Computed values

Task: estimate the r2SCAN+D3(BJ) result for orthorhombic WTiV2S8 in Pmm2 (remark: without LO-TO splitting).
Answer: highest zone-center phonon 431 cm⁻¹

Task: estimate the GGA-PBEsol result for orthorhombic Pd2Mo in Immm.
Answer: density of states within about 0.2 eV of the Fermi level 0.676 states/eV per atom and mean Fermi velocity 4.617 10⁵ m/s

Task: estimate the rev-vdW-DF2 result for monoclinic HfSn2GeN4 in Cm (+3% axial strain along [010] at fixed cross-section).
Answer: calculated band gap 1.34 eV

Task: estimate the HISS result for rhombohedral BiLaCa2O6 in R-3 (remark: without LO-TO splitting).
Answer: highest zone-center phonon 678 cm⁻¹

Q: What does GGA-PBEsol give for tetragonal tantalum trialuminide (TaAl3) in P4/mmm?
A: The bulk modulus is 114 GPa.

Task: estimate the r²SCAN result for SnGe4Se4Te in R3m (remark: without LO-TO splitting).
Answer: highest zone-center phonon 204 cm⁻¹

Q: What does r²SCAN give for cubic AgPt6Sb in Fm-3m (in the unit cell of Pt6CuSb)?
A: The mean distance to the nearest neighbour is 2.798 Å and the mean distance from the Ag site to its 12 nearest neighbours is 2.798 Å.

Task: estimate the WC result for tetragonal ordered KNa0.5Li0.5Te in P-4m2.
Answer: formation energy -1.01 eV per atom

Q: What does revTPSS give for cubic AlAuFeTa in F-43m (remark: not the ground state)?
A: The volume is 15.1 Å³ per atom.

Q: What does r²SCAN give for orthorhombic magnesium niobate (MgNb2O6) in Pbcn?
A: The formation energy is -2.99 eV per atom.
When it is measured, the formation enthalpy is -2576 kJ/mol (powder, DSC heat of reaction of MgO with Nb2O5).

Q: What does r²SCAN give for orthorhombic ordered Ga0.5Al0.5BAs2 in Amm2?
A: The calculated band gap is 0.89 eV.

Task: estimate the MACE-MPA-0 (machine-learned potential) result for rhombohedral PbSi3CGe3 in R3m.
Answer: bulk modulus 70 GPa

Q: What does GGA-PBEsol give for cubic Cu3V in Pm-3m (in the unit cell of VIr3)?
A: The density of states within about 0.2 eV of the Fermi level is 0.668 states/eV per atom, the mean Fermi velocity is 3.505 10⁵ m/s, the spin polarisation near the Fermi level is -6.81 %, the largest spin moment on one atom is 2.242 μB, the Drude plasma energy (mean over directions) is 4.619 eV and the resistivity times mean free path, ρλ (mean over directions) is 10.41 10⁻¹⁶ Ω m².

Q: What does OFR2 give for tetragonal LaSiAl3 in I4mm (in the unit cell of LaGaAl3)?
A: The density of states within about 0.2 eV of the Fermi level is 0.420 states/eV per atom.

Q: What does HSE06+D3(BJ) give for rhombohedral GaHgSSe in R3m?
A: The density of states within about 0.2 eV of the Fermi level is 0.449 states/eV per atom.

Task: estimate the r²SCAN result for monoclinic Sn3Ge3S3TeSe2 in Cm (remark: doubtful).
Answer: electron effective mass 0.22 electron masses

Task: estimate the PET-MAD-S 1.6 (machine-learned potential) result for orthorhombic PbCd3Te4 in Pmm2 (in the unit cell of Cd3HgTe4) (remark: without LO-TO splitting).
Answer: highest zone-center phonon 166 cm⁻¹

Task: estimate the GGA-PBEsol result for orthorhombic ordered Cd0.6Zn0.4Se0.8Te0.2 in Imm2.
Answer: shear modulus (Hill average) 18.97 GPa, Young's modulus (Hill average) 50.79 GPa, Poisson's ratio (Hill average) 0.339, longitudinal speed of sound in a polycrystal 3.702 km/s, transverse speed of sound in a polycrystal 1.827 km/s and elastic Debye temperature 204.5 K

Task: estimate the HSE06 result for Sr2CaInO in P4/mmm.
Answer: volume 26.7 Å³ per atom

Q: What does GGA-PBEsol give for tetragonal PtCu2Fe in P4/mmm (remark: doubtful: the cell and its end members may not have kept one structure)?
A: The energy of mixing from Fe3Pt and Cu3Pt in the Pm-3m structure is 85.12 meV/atom.

Q: What does DD-r2SCANH give for trigonal Cu3NaSe2 in P-3m1?
A: The calculated band gap is 1.82 eV.

Q: What does GGA-PBEsol give for FeBe3 in P4/mmm (remark: not the ground state)?
A: The lattice constant a is 3.184 Å, the lattice constant c is 3.252 Å, the density is 4.175 g/cm³, the mean distance to the nearest neighbour is 2.251 Å, the shortest distance from Fe to its first shell of neighbours is 2.251 Å and the longest distance from Fe to its first shell of neighbours is 2.276 Å.

Task: estimate the HSE06 result for orthorhombic VCu3S2Te2 in Cmm2.
Answer: calculated smallest direct gap 1.608 eV

Q: What does SevenNet-0+D3(BJ) (machine-learned potential) give for monoclinic ordered KAlSe1.5Te0.5 in C2?
A: The bulk modulus is 26 GPa.